Simulation summary

When Cd4SSeTe2 (Pm) is calculated with DFT (PBEsol) (remark: doubtful: the gap is so narrow that the bands may be crossed or inverted), the theoretical E$_g$ is 0.03 eV.
When trigonal Sn$_2$GeTe$_3$S$_2$Se (P3m1, trigonal) (lattice fixed to that of Sn$_2$PtTe$_3$S$_2$Se) is calculated with r²SCAN+rVV10, the theoretical E$_g$ is 0.00 eV.
We ran PBEsol+D3 on CuAu-type copper indium diselenide (-2% equibiaxial strain in (001)) and found that its theoretical E$_g$ is 0.00 eV. Experiment gives CuInSe2 (phase not stated) a band gap of 1.04 eV (direct, p-type).
We ran HSE06@PBE on alpha-tellurium dioxide ([110] axis strained by -3.6%, remaining dimensions unchanged) and found that its theoretical E$_g$ is 3.77 eV. When unstrained TeO2 (α, P41212) is measured, the optical gap is 3.75 eV.
When rutile SnO2 (P42/mnm) (+2% uniaxial strain along [001], other dimensions held) is calculated with DFT-LDA, the theoretical E$_g$ is 0.32 eV. Measurements on unstrained SnO2 (rutile, P42/mnm) find a band gap of 3.8 eV (powder, UV-vis-NIR diffuse reflectance).
When monoclinic Mg$_3$Zn$_5$O$_8$ (Pm, monoclinic) (ordered Pm structure with 46% unlike-atom pairs) is calculated with PBE0, the theoretical E$_g$ is 4.07 eV.
We ran DFT (PBEsol) on rock-salt lithium chloride (+2% strain applied along the [111] axis) and found that its theoretical E$_g$ is 6.05 eV. As measured, unstrained LiCl (Fm-3m) has a band gap of 9.4 eV.
We ran DFT (PBEsol) on Cs2PdI2F4 (C2/m) (uniaxially strained by +0.5% along [010]) (remark: doubtful: the cell may not be fully relaxed) and found that its theoretical E$_g$ is 0.58 eV.
We ran HSE06@PBE on Hf2SnGeO8 (Immm) (at 5 GPa) and found that its theoretical E$_g$ is 3.96 eV.
When tetragonal K$_2$CaH$_2$Br$_2$ (P4/mmm, tetragonal) is calculated with HSE06@PBE, the theoretical E$_g$ is 4.83 eV.
We ran DFT-LDA on trigonal TaNb$_3$V$_2$N$_6$ (P3m1, trigonal) (-0.75% equibiaxial strain in (0001)) and found that its theoretical E$_g$ is 0.00 eV.
When tetragonal BaAg$_2$Se$_2$ (I4/mmm, tetragonal) (-1% equibiaxial strain in (001)) is calculated with HSE06@PBE, the theoretical E$_g$ is 1.56 eV.
When rutile-type iridium oxide (+1.5% equibiaxial strain in (001)) is calculated with vdW-DF-C09, the theoretical E$_g$ is 0.00 eV. Experiment gives unstrained IrO2 (rutile, P42/mnm) a band gap of 0 eV (metallic, no gap).
We ran r2SCAN meta-GGA on trigonal YGa$_5$N$_6$ (P-3m1, trigonal) and found that its theoretical E$_g$ is 1.00 eV.
We ran DFT (PBEsol) on tetragonal strontium chromate (I4$_1$/amd, tetragonal) and found that its theoretical E$_g$ is 2.38 eV. Experimentally, SrCrO4 (monazite-type, P21/c) has a band gap of 2.45 eV (optical absorption).
When hexagonal SnSbF (P-6m2, hexagonal) is calculated with PBE+D3(BJ), the theoretical E$_g$ is 0.00 eV.